Calculated properties

| Formula | Space group | Case | Theory | Remark | Result | experiment |
|---|---|---|---|---|---|---|
| S | P-1 | - | rev-vdW-DF2 | - | volume 25.9 Å³ per atom | S (Fddd): volume 25.76 Å³/atom (298 K, diffraction) |
| Co2BC3 | Fmmm | - | DFT (LDA) | - | density of states N(E) averaged over approximately E_F ± 0.4 eV 0.711 states/eV per atom | - |
| LaZrSbO6 | P312 | - | DFT-r2SCAN | - | electron effective mass m* 0.59 m₀ | - |
| rhombohedral PtBiSn6 | R-3, rhombohedral | - | DFT (LDA) | doubtful: it includes the strain energy of another functional's geometry | ΔE_f -0.10 eV atom⁻¹ | - |
| Ac2HfN2Se2 | I4/mmm | on the lattice of Ac2HfN2S2 | DFT-HSE06 | - | onset energy of strong light absorption (abs. coeff. 10/μm) 3.444 eV; R at 589 nm 24.83 %; refractive index at 589 nm 2.985; extinction coefficient at 589 nm 0.046; refractive index at 193 nm 2.994; extinction coefficient at 193 nm 1.775 | - |
| monoclinic ordered SnS0.2Se0.8 | C2/m, monoclinic | at 6 GPa | DFT (LDA) | - | R at 589 nm 67.64 %; refractive index at 589 nm 4.588; extinction coefficient at 589 nm 5.048; refractive index at 193 nm 1.071; extinction coefficient at 193 nm 1.822 | - |
| tetragonal CrCoPt2 | P4/mmm, tetragonal | - | DFT-r2SCAN | doubtful | mean Fermi velocity ⟨v_F⟩ 2.788 10⁵ m/s | - |
| Pt5Zn3 | Pbam | - | BEEF-vdW | - | calculated E_gap 0.00 eV | - |